Computed values

DFT-PBEsol run on Pb2HgSe3 in Immm finished: electronic density of states near the Fermi level (within about 0.2 eV) = 0.177 states/eV per atom
hybrid DFT (HSE06) run on CoNi3 intermetallic in I4/mmm, no. 139 finished: electronic density of states near the Fermi level (within about 0.2 eV) = 0.412 states/eV per atom, DOS spin polarization near EF = -49.38 %, largest single-site spin moment (m_max) = 2.084 Bohr magnetons [experimental value: CoNi3 (alloy, Fm-3m): ordered moment = 1.9 μB (for Co, neutron diffuse scattering)]
hybrid DFT (HSE06) run on antiperovskite Sc3InN in Pm-3m finished: electronic density of states near the Fermi level (within about 0.2 eV) = 0.384 states/eV per atom
MS-PBEl run on titanium cobalt platinum silicide TiCo2PtSi5 in P3m1, no. 156, fixed TiCo2NiSi5 cell finished: electronic density of states near the Fermi level (within about 0.2 eV) = 0.373 states/eV per atom
LAK run on magnesium germanide Mg2Ge in P-62m, no. 189 finished: electronic density of states near the Fermi level (within about 0.2 eV) = 0.191 states/eV per atom, ΔE (vs. Fm-3m phase) = 102.6 meV/atom
TM run on indium telluride In3Te4 in R-3m, no. 166, uniaxial [0001] strain of -1.5% finished: electronic density of states near the Fermi level (within about 0.2 eV) = 0.212 states/eV per atom
DFT-PBEsol run on AuAg8 intermetallic in I4/mmm, no. 139, under biaxial strain of +1.5% in the (001) plane, other dimensions fixed finished: electronic density of states near the Fermi level (within about 0.2 eV) = 0.268 states/eV per atom, strain energy = 5.687 meV/atom, direction-averaged in-plane stress σip (positive for tension) = 3.524 GPa
DFT-PBEsol run on manganese rhodium cobalt silicide MnRhCoSi in F-43m, no. 216, biaxially strained by -1% in the (001) plane finished: electronic density of states near the Fermi level (within about 0.2 eV) = 0.298 states/eV per atom, avg. Fermi velocity vF = 5.408 10⁵ m/s, DOS spin polarization near EF = 72.17 %, largest single-site spin moment (m_max) = 3.275 Bohr magnetons, magnetocrystalline anisotropy per atom (positive favours an easy axis over an easy plane) = 0.030 meV/atom, magnetocrystalline anisotropy energy density (positive for an easy axis) = 0.409 MJ/m³
r²SCAN+SOC run on SrCd2Sn2 in P21/m finished: electronic density of states near the Fermi level (within about 0.2 eV) = 0.181 states/eV per atom
AM05 run on SnHgSTe in P2/m, no. 10 finished: electronic density of states near the Fermi level (within about 0.2 eV) = 0.259 states/eV per atom
DFT (LDA) run on CoAg4Cu3 in P3m1, +1.5% biaxial strain in the (10-10) plane, other dimensions held finished: electronic density of states near the Fermi level (within about 0.2 eV) = 0.567 states/eV per atom, DOS spin polarization near EF = -47.12 %, largest single-site spin moment (m_max) = 1.755 Bohr magnetons
r²SCAN+rVV10 run on Ni4SnSb in P4mm, +4.5% shear strain between [001] and [110] finished: electronic density of states near the Fermi level (within about 0.2 eV) = 0.659 states/eV per atom, strain energy = 3.946 meV/atom, shear stress τ = 1.882 GPa
OFR2 run on SrMgPd2Si2 in P-3m1 finished: electronic density of states near the Fermi level (within about 0.2 eV) = 0.409 states/eV per atom
vdW-DF run on Bi2Te3-type In2Te3 in R-3m finished: electronic density of states near the Fermi level (within about 0.2 eV) = 0.341 states/eV per atom
optB86b-vdW run on Hf7Mo intermetallic in I4/mmm, no. 139 finished: electronic density of states near the Fermi level (within about 0.2 eV) = 1.495 states/eV per atom
r²SCAN+rVV10 run on CuAl8 intermetallic in I4/mmm, no. 139, biaxially strained by -1% in the (001) plane finished: electronic density of states near the Fermi level (within about 0.2 eV) = 0.302 states/eV per atom, strain energy = 2.350 meV/atom, direction-averaged in-plane stress σip (positive for tension) = -2.319 GPa